HSE06+D3 gives Ag2ZnSiTe4 [I-42m] a formation energy from the elements of -0.17 eV atom⁻¹.

BEEF-vdW, on RPBE's structures gives the (112) facet of Pd6PtIn [C2/m] a BEEF-vdW hydrogen adsorption energy E_ads of -0.40 eV, a BEEF-vdW oxygen adsorption energy E_ads of 1.19 eV and a BEEF-vdW adsorption energy of H relative to that of O of -1.60 eV.

r2SCANh gives wurtzite-stannite Cu2HgGeS4 a total magnetic moment per atom of 0.00 μB/atom.

GGA-PBEsol gives Zr4C3 [C2/m] a density of 6.57 g cm⁻³, an E_hull (compound itself excluded from the hull) of 96 meV per atom and a total DOS at the Fermi energy of 0.32 per eV per atom.

r²SCAN predicts that Sc7Ir2Te2 [Imm2] has a calculated bandgap energy of 0.00 eV.

r²SCAN predicts that the (110) facet of Nb3Pd [Pm-3n] has a surface energy σ of 2.59 J/m².

r²SCAN gives CaIn2O4 [Fd-3m] an average volume per atom of 14.3 Å3/atom.

r²SCAN predicts that ScAgGe [P-62m] has a bulk modulus B of 103 GPa.

r2SCAN+rVV10 predicts that the (21-31) facet of Pd20Sb7 [R-3] has a surface energy σ of 1.52 J/m².

r2SCANh gives In7SbSi8O28 [C2] a calculated bandgap energy of 3.35 eV.

r²SCAN gives the (30-31) surface of BaMg2Au3 [P6/mmm] a surface energy σ of 0.70 J/m².

r²SCAN gives brannerite-type MgV2O6 a shear modulus of elasticity of 39 GPa and a Young's modulus (Y) of 96 GPa.

HSE predicts that Sr2SnO4 [P42/ncm] has a calculated bandgap energy of 4.56 eV. Experimentally, Sr2SnO4 (Cmce) has an optical gap of 4.6 eV (roughly, at an unstated temperature, by optical absorption).

GGA-PBEsol gives TiTa2C2 [C2/c] a shear modulus of elasticity of 112 GPa and a Young's modulus (Y) of 290 GPa.

r²SCAN predicts that interstitial O in NaMg4P3 [R-3m] has an interstitial oxygen binding energy of 2.51 eV, a volume change on inserting one O atom of 8.5 Å^3 and a net cell magnetic moment change ΔM for one added O atom of 0.00 μ_B.

RPBE predicts that the (112) facet of IrIn3 [P42/mnm] has a surface energy σ of 0.56 J/m².

r²SCAN predicts that BaTb2PdO5 [P4/mbm] has a density of 8.47 g cm⁻³ and an E_hull (compound itself excluded from the hull) of -9 meV per atom.

r2SCAN, harmonic predicts that cubic perovskite SrTaO3 has a frequency of the lowest-lying optic mode at the Brillouin-zone centre (r²SCAN, imaginary taken as negative) of 95 cm-1, a max. phonon frequency at q = 0 (r2SCAN, without NAC) of 633 cm-1, a lowest cell-doubling phonon frequency (r2SCAN, negative if imaginary) of -74 cm-1, a wavenumber of the largest imaginary mode at the r²SCAN level (written as negative, 0 if absent) of -74 cm-1 and an upper limit of the r2SCAN phonon spectrum of 781 cm-1.

r2SCAN+rVV10 gives Si2Te [Cmcm] a shear modulus of elasticity of 22 GPa and a Young's modulus (Y) of 54 GPa.

r²SCAN predicts that the (110) facet of TiCo4Ga3 [Im-3m] (remark: on the TiCo2Ga side of (110), O next to Ti, H to Co and Ti) has an Ea(H2O* dissociation, r2SCAN) of 0.45 eV, a r2SCAN transition-state energy for H2O dissociation of -0.51 eV and a H2O dissociated-state energy with the fragments next to each other (r2SCAN meta-GGA) of -1.67 eV.

r²SCAN gives the (201) facet of SrCd3O4 [Cmmm] an ionization potential (IP) of 4.51 eV.

optB86b-vdW gives Sn2O3 [R-3] an average volume per atom of 17.1 Å3/atom.

r²SCAN gives KPd4Se2 [Cmmm] a total magnetic moment per atom of 0.00 μB/atom.

r²SCAN predicts that the (100) facet of W11Al4 [P42/mnm] has a surface energy σ of 2.84 J/m².